Simulation summary

Crystal  Symmetry  Theory  m_spin(Ce) [μ_B]  observed
CeRhIn5  P4/mmm  r²SCAN+D4  0.94  ordered moment = 0.59 μB (tetragonal HoCoGa5-type, single crystal, for Ce, neutron diffraction refinement)
hexagonal Ce2O3  -  vdW-DF2  0.90  -